formula & space group & system & method & result & measured \\
\hline
ordered NiGe$_{0.125}$Si$_{0.875}$ & Pm, no. 6 & under biaxial strain of -3% in the (100) plane & r²SCAN & unit-cell parameter a 5.328 Å; unit-cell parameter b 3.228 Å; c 10.88 Å; calculated density 6.556 g/cc; average nearest-neighbor distance ⟨d$_{NN}$⟩ 2.267 Å; smallest first-neighbour distance of nickel 2.251 Å & - \\
PdIr & R-3m & -1.2% biaxial strain in the (0001) plane & GGA-PBEsol & unit-cell parameter a 2.692 Å; c 26.85 Å; calculated density 17.66 g/cc; average nearest-neighbor distance ⟨d$_{NN}$⟩ 2.675 Å; smallest first-neighbour distance of palladium 2.692 Å; longest Pd–X distance (X = first-shell neighbor) 2.769 Å & - \\
cubic perovskite potassium cadmium trifluoride & - & - & GGA-PBEsol & electron effective mass 0.44 m_0 & - \\
Ge$_4$Si$_2$Ta$_3$ & C2, no. 5 & [010]–[001] shear strain: +2.25% & r²SCAN & average nearest-neighbor distance ⟨d$_{NN}$⟩ 2.604 Å; smallest first-neighbour distance of germanium 2.602 Å; longest Ge–X distance (X = first-shell neighbor) 3.402 Å & - \\
BiGeS$_7$Sb$_3$ & P3m1, no. 156 & - & rev-vdW-DF2 & heat of formation -0.4 eV atom⁻¹ & - \\
HfO$_8$TaTi$_2$ & Pm, no. 6 & - & HSE & total magnetic moment per atom 0.1 Bohr magnetons per atom & - \\
NbSi$_2$Ti & Fm$\bar{3}$m, no. 225 & - & GGA-PBEsol & mean atomic volume 15 Å^3/atom & - \\
Cu$_2$InO$_4$Sc & P$\bar{3}$m1, no. 164 & under biaxial strain of -3% in the (0001) plane & r²SCAN & mean atomic volume 13 Å^3/atom & - \\
FeNi$_2$Pt & Pmm2, no. 25 & ε = +1.5% along [100], all other strain components zero & LAK & total magnetic moment per atom 1.3 Bohr magnetons per atom & - \\
SrFePt & Imma & +2.4% uniaxial strain along [100], other dimensions held & GGA-PBEsol & theoretical band gap E$_g$ 0.0 eV & - \\
zinc-blende aluminum monophosphide & - & under biaxial strain of -0.8% in the (001) plane & r²SCAN & electron effective mass 0.32 m_0 & - \\
C14 Mn$_2$Ta & - & - & LDA & near-Fermi-level density of states (DOS, window half-width ≈ 0.4 eV) 1.431 states/eV per atom & - \\
Pd & Fm-3m & - & GGA-PBE & C$_{44}$ 70.72 GPa; isotropic Poisson ratio (VRH) 0.374; polycrystalline longitudinal sound velocity 4.483 km/s; v$_t$ (polycrystal) 2.010 km/s; Debye temperature from elastic constants 271.9 K & C44 71.7 GPa (single crystal, 300 K, adiabatic), Poisson's ratio 0.3893 (cubic, 298 K), longitudinal speed of sound 4372 m/s, or 4.372 km/s (polycrystal, 293 K), transverse speed of sound 1900 m/s (fcc), Debye temperature 275 K (fcc, calorimetric, approximate) \\
rock-salt MgSe & Fm-3m & -1.2% biaxial strain in the (111) plane & MACE-MPA-0 (machine-learned potential) & mean atomic volume 20 Å^3/atom & - \\
cubic perovskite caesium lead triiodide & - & - & LDA & mean atomic volume 47 Å^3/atom & CsPbI3 (Pnma): volume 44.51 Å³/atom (295 K, diffraction) \\
Cd4HgS5 & Imm2 & +2% biaxial strain in the (001) plane & PET-MAD-S 1.6+D3(BJ) (machine-learned potential) & mean atomic volume 25 Å^3/atom & - \\